Calculated properties

| Formula | Space group | Case | Functional | Remark | Result | experiment |
|---|---|---|---|---|---|---|
| CrB-type NiB | - | - | DFT-PBE | - | mean atomic volume 8.1 Å3/atom | volume = 8.02 Å³/atom (diffraction) |
| 2H-CuInO2 | P63/mmc | - | PET-OMat-S (machine-learned potential) | without LO-TO splitting | highest Γ-point phonon frequency 679 cm^-1 | CuInO2 (3-layer polytype, R-3m): highest zone-centre phonon = 678 cm⁻¹ (powder, Raman) |
| chalcopyrite CuInS2 | I-42d, #122 | - | PBEsol0 | - | calculated minimum vertical band gap 1.719 eV | band gap = 1.53 eV (chalcopyrite, single crystal, 300 K, spectroscopic ellipsometry) |
| Ba3O2S | I4/mmm | - | PW91 | doubtful | harmonic mean of the directional hole effective masses 1.191 m₀ | - |
| monoclinic Al8C3Si3 | C2/m, #12 | - | DFT-PBEsol | - | mean atomic volume 15.4 Å3/atom | - |
| hexagonal Mo | P6_3/mmc, #194 | - | DFT-r2SCAN | - | crystallographic density Dx 9.944 g cm⁻³; average nearest-neighbor distance ⟨dNN⟩ 2.742 Å; unit cell dimension a 2.742 Å; lattice constant c 4.923 Å; shortest distance between molybdenum and a neighbouring atom 2.742 Å | Mo (Im-3m): density = 10.22 g/cm³ (at STP) |
| wurtzite GaAs | P63mc | +1.5% uniaxial strain along [0001] | DFT-r2SCAN | - | mean atomic volume 23.1 Å3/atom | unstrained GaAs (F-43m): volume = 22.59 Å³/atom (diffraction) |
| WMoSe4 | P-6m2 | +2.4% biaxial strain in the (0001) plane | DFT (LDA) | - | strain energy 15.72 meV atom⁻¹; average in-plane stress (tensile positive) 5.311 GPa | - |